Sr2HfSnO6 in I4/m, -3% (001) biaxial strain by DFT-PBEsol → volume 12.8 Å3/atom
RbF in Fm-3m, -1% uniaxial strain along [110] by DFT (LDA) (remark: without LO-TO splitting) → highest optical phonon frequency at Γ 178 cm^-1; vs experiment: unstrained RbF (Fm-3m): highest zone-centre phonon 156 cm⁻¹ (far-infrared reflection)
Pb6SeTe5 in P2/m by PET-MAD-S 1.6 (machine-learned potential) (remark: without LO-TO splitting) → highest optical phonon frequency at Γ 114 cm^-1
WVS2Se2 in P-6m2 by PBE+D3(BJ) → volume 18.3 Å3/atom
CdSnO2 in P4/nmm, using the MgSnO2 cell parameters by rev-vdW-DF2 → nearest-neighbor distance averaged over all atoms 2.182 Å, average distance from the Cd site to its 4 nearest neighbors 2.141 Å
HfNbO4 in P-4m2, at 20 GPa by DFT-PBEsol → lattice constant a 3.465 Å, cell parameter along the c axis 4.857 Å, crystal density 9.553 g/cm³, nearest-neighbor distance averaged over all atoms 2.060 Å, distance from hafnium to the closest atom in its first coordination shell 2.069 Å, distance from hafnium to the furthest atom in its first coordination sphere 2.185 Å
Al2AsSb in R3m by DFT (LDA) → conduction-band effective mass 0.08 m₀
PtNiSi in F-43m by DFT-PBEsol → density of states within about 0.2 eV of the Fermi energy 0.593 states/eV per atom, Fermi velocity averaged over the Fermi surface 6.796 10⁵ m/s
Sn5SiGe6 in P3m1, +1% (11-20) biaxial strain by DFT-PBEsol → volume 27.6 Å3/atom
Li4TeO5 in P-1, -4.5% (010) biaxial strain by DFT-PBEsol → conduction-band effective mass 0.69 m₀
WSn2NbS8 in P3m1 by PBE+D3(BJ) → formation enthalpy -0.57 eV per atom
L10 PtFe in P4/mmm by DFT-PBEsol (remark: not the ground state) → crystal density 15.65 g/cm³, nearest-neighbor distance averaged over all atoms 2.642 Å, lattice constant a 2.701 Å, cell parameter along the c axis 3.651 Å, average distance from the Fe site to its 12 nearest neighbors 2.662 Å; vs experiment: a = 2.719, c = 3.722 Å (ordered FePt, small tetragonal cell); PtFe (tetraferroplatinum, P4/mmm): density 15.07 g/cm³